First-principles data

crystal; space group; system; functional; remark; result; observed
GaTe; -; 2D slab; LDA; -; electron affinity 3.76 eV; -
MgCuO2; Cm, No. 8; -; MACE-MPA-0 (machine-learned potential); -; atomic volume 12.0 Å3/atom; -
Ag2CuSn; Pmm2, No. 25; -1.6% (001) biaxial strain; GGA-PBEsol; -; "first-shell Sn bond distance (max.) 3.025 angstrom; lattice strain Δd/d_0 of the (001) planes 2.361 %"; -
GaN; -; -; PBE0; -; calculated smallest direct gap 3.508 eV; band gap = 3.4 eV (wurtzite, optical)
GeSi5N8; I-4, No. 82; -; LDA; -; total (electronic + ionic) dielectric constant 9.7; -
AlB5N6; Amm2, No. 38; -; GFN1-xTB (tight binding); doubtful: it relaxed to a cell whose proportions differ from the given one's by over 8%; atomic volume 10.9 Å3/atom; -
Hf3Cr2Sn6; Pmmn; -; GGA-PBE; -; atomic volume 21.4 Å3/atom; -
alpha-Si3N4; -; -1.2% (0001) biaxial strain; GGA-PBE; -; atomic volume 10.5 Å3/atom; unstrained Si3N4 (P31c): volume = 10.49 Å³/atom (diffraction)